First-principles data

Crystal; Space group; Case; Theory; Remark; Result; measured
PdPtLiZn; I4/mmm; in the unit cell of PdPtAuZn; PBEsol; -; DOS near E_F (about ±0.2 eV) 0.307 states/eV per atom; -
Ta2O5; Pmmn; -0.5% uniaxial strain along [100]; PBEsol; -; volume 13.8 Å3/atom; unstrained Ta2O5 (Pmmm): volume 12.73 Å³/atom (diffraction)
LiGeBiS3; P3m1; -; MACE-MPA-0 (machine-learned potential); -; B_0 48 GPa; -
Ce2GeBr2; P-3m1; -; rev-vdW-DF2; -; volume 30.8 Å3/atom; -
neptunyl difluoride; R-3m; uniaxial [11-20] strain of +2%; rVV10; -; "maximum local spin moment 0.785 μ_B; energy difference ΔE with respect to the unstrained lattice 2.311 meV/atom; uniaxial stress (tension positive) 2.374 GPa"; -
Mg2ScZn; I4/mmm; -; PET-OMat-S (machine-learned potential); without LO-TO splitting; ω_max(Γ) 242 cm-1; -
LiZnCdGaSe4; I-4; (110) in-plane biaxial strain of +1.5%; B1WC; -; calculated lowest direct band-gap energy E_dir 2.278 eV; -
hafnium triselenide; P21/m; uniaxial [100] strain of +1%; TM; -; calculated VBM–CBM gap 0.54 eV; unstrained HfSe3 (P21/m): band gap 1.02 eV
YMn2B6; Immm; -; PBEsol; -; formation energy -0.63 eV atom⁻¹; -
Cs4NiPtSe4; Cm; -; HSE06; -; calculated VBM–CBM gap 2.11 eV; -
In4P2AsSb; Pmm2; -; PBEsol; -; lowest optical phonon frequency at Γ (imaginary shown as negative) 41.85 cm-1; -
ordered Ta0.5Nb0.5I3Br; C2; uniaxial [010] strain of +1.5%; HSE06+D3; -; CBM effective mass 1.85 m_0; -
Fe4Sb5O13; P-1; -; vdW-DF2; "not the ground state; doubtful: it includes the strain energy of another functional's geometry"; formation energy -1.37 eV atom⁻¹; -
sodium metaantimonite; C2/c; -; MACE-MPA-0 (machine-learned potential); -; formation energy -1.65 eV atom⁻¹; -
Mg6SnO8; Fm-3m; +0.75% biaxial strain in the (001) plane; r2SCAN; -; "energy difference ΔE with respect to the unstrained lattice 0.789 meV/atom; ⟨σ_∥⟩ (tension positive) 1.913 GPa"; -
pyrochlore calcium pyrotantalate; -; uniaxial [111] strain of +1.6%; PET-MAD-S 1.6 (machine-learned potential); -; "energy difference ΔE with respect to the unstrained lattice 2.606 meV/atom; uniaxial stress (tension positive) 4.127 GPa"; -